DFT results

r2SCAN and r2SCAN+rVV10 gives HgCd2Se2S [Cmc21, #36] an ion-clamped dielectric constant of 7.28, an ε_0 − ε_∞ of 5.12, an optical index n of 2.70, a n_max − n_min of 0.027, a normal-incidence reflectivity from ε_∞ of 0.211 and an electronic polarisability of 26.6 Å³ per formula unit. HSE gives columbite-type zinc metavanadate an ion-clamped dielectric constant of 5.75, an optical index n of 2.40, a n_max − n_min of 0.198, a normal-incidence reflectivity from ε_∞ of 0.169 and an electronic polarisability of 13.2 Å³ per formula unit. PBEsol+U predicts that NaEuAsS4 [Ama2, #40] has an ion-clamped dielectric constant of 5.73, an ε_0 − ε_∞ of 4.62, an optical index n of 2.39, a n_max − n_min of 0.013, a normal-incidence reflectivity from ε_∞ of 0.169 and an electronic polarisability of 24.2 Å³ per formula unit. r²SCAN gives In7RhGeO8 [F-43m] an ion-clamped dielectric constant of 6.72, an ε_0 − ε_∞ of 9.78, an optical index n of 2.59, a n_max − n_min of 0.000, a normal-incidence reflectivity from ε_∞ of 0.197 and an electronic polarisability of 40.9 Å³ per formula unit. r2SCAN and r2SCAN+rVV10 gives dibismuth triselenide [P21/m, #11] an ion-clamped dielectric constant of 13.1, an ε_0 − ε_∞ of 39.2, an optical index n of 3.62, a n_max − n_min of 0.636, a normal-incidence reflectivity from ε_∞ of 0.322 and an electronic polarisability of 29.5 Å³ per formula unit. Experiment gives Bi2Se3 (R-3m) an electronic permittivity of 29 (in the basal plane, 298 K, free-carrier (Drude) part separated, infrared reflectance oscillator fit). r2SCAN and r2SCAN+rVV10 predicts that SrAl2Se2S2 [Cccm, #66] has an ion-clamped dielectric constant of 4.61, an ε_0 − ε_∞ of 3.66, an optical index n of 2.15, a n_max − n_min of 0.172, a normal-incidence reflectivity from ε_∞ of 0.133 and an electronic polarisability of 22.8 Å³ per formula unit. HSE gives BaIn2Te2S2 [Cccm] an ion-clamped dielectric constant of 5.91, an optical index n of 2.43, a n_max − n_min of 0.509, a normal-incidence reflectivity from ε_∞ of 0.174 and an electronic polarisability of 34.6 Å³ per formula unit. HSE gives BaGa2O(BO3)2 [R32, #155] an ion-clamped dielectric constant of 2.48, an optical index n of 1.57, a n_max − n_min of 0.040, a normal-incidence reflectivity from ε_∞ of 0.050 and an electronic polarisability of 14.8 Å³ per formula unit. r2SCAN and HSE06 gives Li2EuGeS4 [I-42m] an ion-clamped dielectric constant of 4.82, an ε_0 − ε_∞ of 4.57, an optical index n of 2.19, a n_max − n_min of 0.006, a normal-incidence reflectivity from ε_∞ of 0.140 and an electronic polarisability of 22.0 Å³ per formula unit. r2SCAN and r2SCAN+rVV10 predicts that GaSeS [P1, #1] has an ion-clamped dielectric constant of 6.93, an ε_0 − ε_∞ of 3.50, an optical index n of 2.63, a n_max − n_min of 0.620, a normal-incidence reflectivity from ε_∞ of 0.202 and an electronic polarisability of 11.1 Å³ per formula unit. HSE gives Li2BaSiO4 [P63cm] an ion-clamped dielectric constant of 2.83, an optical index n of 1.68, a n_max − n_min of 0.002, a normal-incidence reflectivity from ε_∞ of 0.065 and an electronic polarisability of 9.07 Å³ per formula unit. HSE predicts that SrSnSiO5 [C2/c, #15] has an ion-clamped dielectric constant of 3.12, an optical index n of 1.77, a n_max − n_min of 0.045, a normal-incidence reflectivity from ε_∞ of 0.077 and an electronic polarisability of 10.2 Å³ per formula unit. r²SCAN gives AgScO2 [P63/mmc, #194] an ion-clamped dielectric constant of 5.38, an ε_0 − ε_∞ of 6.83, an optical index n of 2.32, a n_max − n_min of 0.092, a normal-incidence reflectivity from ε_∞ of 0.158 and an electronic polarisability of 7.81 Å³ per formula unit. HSE predicts that dicesium chromate [Pnma, #62] has an ion-clamped dielectric constant of 2.76, an optical index n of 1.66, a n_max − n_min of 0.016, a normal-incidence reflectivity from ε_∞ of 0.062 and an electronic polarisability of 13.1 Å³ per formula unit. As measured, it has a refractive index of 1.753 (powder, at 589 nm, middle principal value, grain immersion in white light). r2SCAN+U and HSE06 predicts that Sr2InWO6 [P21/c, #14] has an ion-clamped dielectric constant of 4.26, an ε_0 − ε_∞ of 15.4, an optical index n of 2.06, a n_max − n_min of 0.003, a normal-incidence reflectivity from ε_∞ of 0.120 and an electronic polarisability of 16.6 Å³ per formula unit. HSE gives orthorhombic LVOP an ion-clamped dielectric constant of 3.39, an optical index n of 1.84, a n_max − n_min of 0.160, a normal-incidence reflectivity from ε_∞ of 0.088 and an electronic polarisability of 8.87 Å³ per formula unit. HSE gives CrGe2F6 [C2/c] an ion-clamped dielectric constant of 2.51, an optical index n of 1.58, a n_max − n_min of 0.052, a normal-incidence reflectivity from ε_∞ of 0.051 and an electronic polarisability of 11.8 Å³ per formula unit. HSE predicts that Ni(dca)2 [P42/mnm, #136] has an ion-clamped dielectric constant of 2.75, an optical index n of 1.66, a n_max − n_min of 0.425, a normal-incidence reflectivity from ε_∞ of 0.061 and an electronic polarisability of 14.2 Å³ per formula unit. HSE gives thulium dititanate [Fd-3m, #227] an ion-clamped dielectric constant of 4.86, an optical index n of 2.21, a n_max − n_min of 0.000, a normal-incidence reflectivity from ε_∞ of 0.141 and an electronic polarisability of 16.8 Å³ per formula unit. HSE gives YBi3S6 [P21/m, #11] an ion-clamped dielectric constant of 9.22, an optical index n of 3.04, a n_max − n_min of 0.171, a normal-incidence reflectivity from ε_∞ of 0.255 and an electronic polarisability of 43.8 Å³ per formula unit. HSE predicts that KSbP2Se6 [P21, #4] has an ion-clamped dielectric constant of 6.44, an optical index n of 2.54, a n_max − n_min of 0.104, a normal-incidence reflectivity from ε_∞ of 0.189 and an electronic polarisability of 42.2 Å³ per formula unit. HSE gives hafnium titanate [P1, #1] an ion-clamped dielectric constant of 4.90, an optical index n of 2.21, a n_max − n_min of 0.123, a normal-incidence reflectivity from ε_∞ of 0.142 and an electronic polarisability of 9.06 Å³ per formula unit. When HfTiO4 (orthorhombic, Pbcn) is measured, the refractive index is 2.08 (film, at 550 nm, as deposited, XPS Hf:Ti 0.48:0.52). HSE gives NH4In(C2O4)2·2H2O [P6222, #180] an ion-clamped dielectric constant of 2.25, an optical index n of 1.50, a n_max − n_min of 0.039, a normal-incidence reflectivity from ε_∞ of 0.040 and an electronic polarisability of 18.5 Å³ per formula unit. r2SCAN+U+rVV10 and HSE06 gives Ni(HSeO3)2·4H2O [C2/c, #15] an ion-clamped dielectric constant of 2.53, an ε_0 − ε_∞ of 3.06, an optical index n of 1.59, a n_max − n_min of 0.094, a normal-incidence reflectivity from ε_∞ of 0.052 and an electronic polarisability of 18.8 Å³ per formula unit.